Formula  Symmetry  System  Method  Remark  Result  measured
cubic inverse perovskite Ca<sub>3</sub>GeO  -  +0.75% strain applied along the [001] axis  PBEsol  -  computed energy band gap 0.0 eV  unstrained Ca3GeO (Imma): band gap 0.8 eV (powder, diffuse reflectance)
hcp elemental ruthenium  -  -3% strain applied along the [11-20] axis  HSE06  doubtful  strain energy 24.95 meV/atom  -
CdSr<sub>2</sub>Se<sub>2</sub>F<sub>2</sub>  P-4m2  -  r2SCAN  doubtful  hole effective mass m<sub>h</sub>* harmonically averaged over directions 0.782 m_e  -
hexagonal cadmium monosulfide  -  -2% strain applied along the [0001] axis  AM05  -  V/N 25 Å^3/atom  unstrained CdS (P63mc): volume 25.12 Å³/atom (diffraction)
zirconium lead oxide (ZrPbO<sub>4</sub>)  I4<sub>1</sub>md  -  LDA  -  V/N 13 Å^3/atom  -
Al<sub>4</sub>TeSe<sub>3</sub>At<sub>4</sub>  P1  -  r2SCAN+D3(BJ)  doubtful  hole effective mass m<sub>h</sub>* harmonically averaged over directions 0.598 m_e  -
zircon-type scandium orthovanadate  I4<sub>1</sub>/amd  -  HSE06+BSE  -  binding energy E<sub>b</sub> of the lowest-energy direct exciton 0.768 eV; n(589 nm) with excitonic effects 2.256  -
CaBaPH  P6<sub>3</sub>mc  -  r2SCAN  -  ε<sub>s</sub> 12  -
Zn<sub>4</sub>S<sub>2</sub>SeTe  Pm  -0.8% strain applied along the [100] axis  r2SCAN  -  strain energy 0.507 meV/atom; axial stress under uniaxial loading (tensile positive) -0.905 GPa  -
Sc-Rh compound Sc<sub>3</sub>Rh<sub>2</sub>  P-3m1  -  SCAN  -  density of states N(E) averaged over approximately E<sub>F</sub> ± 0.2 eV 0.695 states/eV per atom  -
W-Nb-Ir compound W<sub>2</sub>NbIr  Ama2  -  HSE06  -  density of states N(E) averaged over approximately E<sub>F</sub> ± 0.2 eV 0.698 states/eV per atom  -
PdNi2Ge4  R-3m  +1.5% biaxial strain in the (0001) plane  PBEsol  -  lowest ω<sub>opt</sub>(Γ) (< 0 if imaginary) 72.90 cm^-1  -
thallium gallium fluoride (TlGaF<sub>6</sub>)  R-3  -  TM  -  computed energy band gap 2.9 eV  -
RbScTe2  P63/mmc  +0.8% biaxial strain in the (0001) plane  r2SCAN  -  V/N 35 Å^3/atom  -
niobium vanadium nitride (Nb<sub>2</sub>VN<sub>3</sub>)  Amm2  -  PBEsol  doubtful  electron-phonon coupling parameter 0.108; electron mean free path (EMFP) at room temperature 15.50 nm  -
Mn-Ga-In compound MnGa<sub>2</sub>In<sub>6</sub>  P-62m  -  MACE-MPA-0 (machine-learned potential)  doubtful: it relaxed to a cell whose proportions differ from the given one's by over 8%  V/N 23 Å^3/atom  -
magnesium vanadium aluminum carbide (MgV<sub>4</sub>AlC<sub>2</sub>)  P-6m2  -  HSE06  -  density of states N(E) averaged over approximately E<sub>F</sub> ± 0.2 eV 0.415 states/eV per atom  -
zinc germanide (Zn<sub>2</sub>Ge)  Fm-3m  -  HSE06  -  density of states N(E) averaged over approximately E<sub>F</sub> ± 0.2 eV 0.156 states/eV per atom; Fermi-surface average of v<sub>F</sub> 10.69 10⁵ m/s; Voigt–Reuss–Hill shear modulus 26.12 GPa; E<sub>VRH</sub> 69.42 GPa; elastic stiffness c11 91.88 GPa; elastic stiffness c12 55.43 GPa  -
wurtzite ZnTe  P63mc  +2.4% biaxial strain in the (10-10) plane  DD-r2SCANH  -  computed energy band gap 2.2 eV  ZnTe (P63mc): band gap 2.3 eV (nanostructure, micro-photoluminescence of single nanowires at room temperature)
Hg<sub>2</sub>Cd<sub>4</sub>Se<sub>2</sub>TeS<sub>3</sub>  C2  -  PBEsol  without LO-TO splitting  maximum zone-center phonon frequency (no LO-TO splitting) 269 cm^-1  -
Be<sub>7</sub>CdS<sub>5</sub>Se<sub>3</sub>  P3m1  -  r2SCAN0+SOC  -  V/N 17 Å^3/atom  -
AlBN2  P3m1  +0.5% biaxial strain in the (0001) plane  r2SCAN  -  lattice strain perpendicular to the (0001) planes -0.174 %  -
Ba<sub>3</sub>BN<sub>3</sub>  P4/mmm  -  PBEsol  -  m<sub>e</sub>* 0.36 m_e  -
Ga<sub>4</sub>BP<sub>4</sub>Sb  R3m  -  r2SCAN  -  a 3.832 Å; lattice parameter c 47.40 Å; mass density 4.425 g/cm3; mean nearest-neighbor separation 2.324 Å; shortest Ga–neighbor distance in the first coordination shell 2.322 Å; largest Ga–ligand distance in the first coordination shell 2.502 Å  -